MnPdNiIn (F-43m) / PET-OMat-S (machine-learned potential) / minimum optical phonon frequency ω_min at the Γ point (imaginary modes negative) 116.7 cm⁻¹
AlB2N3 (Cm), at 3 GPa / rev-vdW-DF2 / theoretical band gap 3.03 eV
YIn4N5 (Immm) / PBE / formation energy from the elements -0.10 eV per atom
Mo3S5Te, sheet / MS2 (remark: doubtful) / ionization energy 5.71 eV
Fe4Co3Mn (P4/mmm) / PBE (remark: doubtful: it includes the strain energy of another functional's geometry) / formation energy from the elements 0.00 eV per atom
BaLuMn4O7 (Cc) / PBE+U / largest single-site spin moment (m_max) 4.510 μ_B
Sc2MnS4Cl2 (I4/mmm) / r2SCAN+rVV10 / D(E) averaged from about 0.2 eV below to about 0.2 eV above EF 0.572 states/eV per atom / largest single-site spin moment (m_max) 3.653 μ_B
CoAl2O4 spinel, -3.6% uniaxial strain along [110] / LDA / density 4.644 g/cc / average nearest-neighbour interatomic distance 1.888 Å / d_min(O–first shell) 1.873 Å / distance from O to its farthest first-shell neighbor 1.917 Å / average lateral strain 1.074 %; vs observed: unstrained CoAl2O4 (Fd-3m): density 4370 kg/m³ (291 K)
TaVC2 (P-6m2), +1% uniaxial strain along [0001] / PBE / D(E) averaged from about 0.2 eV below to about 0.2 eV above EF 0.488 states/eV per atom / strain energy 1.022 meV/atom / σ_uniaxial (tensile > 0) 3.402 GPa
Al2InGa3N3As3 (P31m) / MACE-MPA-0 (machine-learned potential) / elastic stiffness coefficient c44 35.50 GPa / νH 0.304 / Vickers hardness predicted by an empirical model 5.367 GPa / aggregate compressional wave velocity VP 4.922 km/s / transverse acoustic velocity vT in polycrystalline form 2.612 km/s / θD^el 337.2 K
Ta2O5 (Pmm2), +1.2% biaxial strain in the (001) plane / PBEsol / unit cell dimension a 3.880 Å / unit-cell parameter b 7.398 Å / length of lattice vector c 6.144 Å / density 8.321 g/cc / average nearest-neighbour interatomic distance 1.947 Å / d_min(O–first shell) 1.926 Å; vs observed: unstrained Ta2O5 (phase not stated): density 8.311 g/cm³
alpha-NaMnO2 (C2/m) / PBEsol / density 4.240 g/cc / average nearest-neighbour interatomic distance 2.023 Å / unit cell dimension a 5.701 Å / unit-cell parameter b 2.842 Å / length of lattice vector c 5.795 Å / conventional unit cell angle β 113.5 degrees; vs observed: a = 5.663, b = 2.86, c = 5.804 Å (X-ray powder diffraction, on the paper's own axes); NaMnO2 (β, Pmmn): density 4.2 g/cm³
Y2AuP3 (P-6m2) / PET-OMAD-S (machine-learned potential) (remark: without LO-TO splitting) / highest Γ-point phonon frequency 277 cm⁻¹
ordered CsCaCl1.5Br1.5 (Pmm2) / r2SCAN / density 3.336 g/cc / average nearest-neighbour interatomic distance 2.971 Å / unit cell dimension a 5.571 Å / unit-cell parameter b 7.859 Å / length of lattice vector c 7.867 Å / mean distance d_avg of the 6 nearest atoms from the Ca site 2.783 Å
MgNb2O6 (P2/c) / SevenNet-0+D3(BJ) (machine-learned potential) / minimum optical phonon frequency ω_min at the Γ point (imaginary modes negative) 60.66 cm⁻¹
CuF2 (Pbca), -0.5% uniaxial strain along [100] / r2SCAN+D3(BJ) / volume 10.8 A^3/atom; vs observed: unstrained CuF2 (P21/c): volume 11.57 Å³/atom (diffraction)
ordered Pb2ZnSe0.5Te2.5 (Pm), -1% uniaxial strain along [100] / PBE (remark: doubtful) / effective mass of electrons 0.39 m_e
4H-SiC, started as P63mc (form 2) / PBEsol / volume 10.4 A^3/atom; vs observed: SiC (R3m): volume 10.35 Å³/atom (diffraction)
Ta2W4CN5 (P3m1) / PET-OMat-S (machine-learned potential) / elastic stiffness coefficient c44 257.7 GPa / νH 0.243 / aggregate compressional wave velocity VP 6.456 km/s / transverse acoustic velocity vT in polycrystalline form 3.761 km/s / θD^el 566.5 K
MgSnO2 (P-6m2) / PBE / volume 16.4 A^3/atom
SnCSiO6 (P2) / PBE / directional harmonic mean hole mass ⟨1/mh*⟩⁻¹ 2.304 m_e
Sr2BN2I (R-3m) / PET-OMAD-S (machine-learned potential) / Hill shear modulus 11.81 GPa / polycrystalline Young's modulus (Hill) 32.49 GPa / elastic stiffness coefficient c11 76.92 GPa / elastic stiffness coefficient c12 33.24 GPa / elastic stiffness coefficient c13 25.43 GPa / elastic stiffness coefficient c33 69.59 GPa
zinc-blende GaSb / PBE+D3 (remark: doubtful: the gap is so narrow that the bands may be crossed or inverted) / theoretical Eg^dir 0.066 eV; vs observed: band gap 0.7 eV (sphalerite)
PbHgSe2 (R-3m), at 1 GPa / MACE-MPA-0 (machine-learned potential) / volume 26.4 A^3/atom
MnFeSn4 (I422) / PBEsol / formation energy from the elements -0.02 eV per atom
ordered Ga0.5In0.5P0.5Sb0.5 (Pmm2), -2% biaxial strain in the (001) plane / PET-OMAD-S (machine-learned potential) (remark: without LO-TO splitting) / highest Γ-point phonon frequency 308 cm⁻¹
Pd3Ag3Sn2 (P4mm), at 10 GPa / r2SCAN+D3(BJ) / theoretical band gap 0.00 eV
beta-Sn3N4 (P63/m) / MS2 (remark: doubtful) / directional harmonic mean hole mass ⟨1/mh*⟩⁻¹ 2.373 m_e
PbZnSe2 (P63mc) / PBEsol / formation energy from the elements -0.43 eV per atom
SrAl2B2O7 (R32) / HSE06 / theoretical band gap 6.39 eV
SiO2 (Ima2) / WC (remark: doubtful) / directional harmonic mean hole mass ⟨1/mh*⟩⁻¹ 3.528 m_e
Sc2AlN3 (P-3m1) / SevenNet-l3i5 (machine-learned potential) / minimum optical phonon frequency ω_min at the Γ point (imaginary modes negative) 142.3 cm⁻¹